KHg4BiAs2 (P4mm) | r2SCAN | volume 28.0 Å3/atom
A15 GaNb3 (Pm-3n) | r2SCAN | volume 17.2 Å3/atom [measured: volume = 17.21 Å³/atom (diffraction)]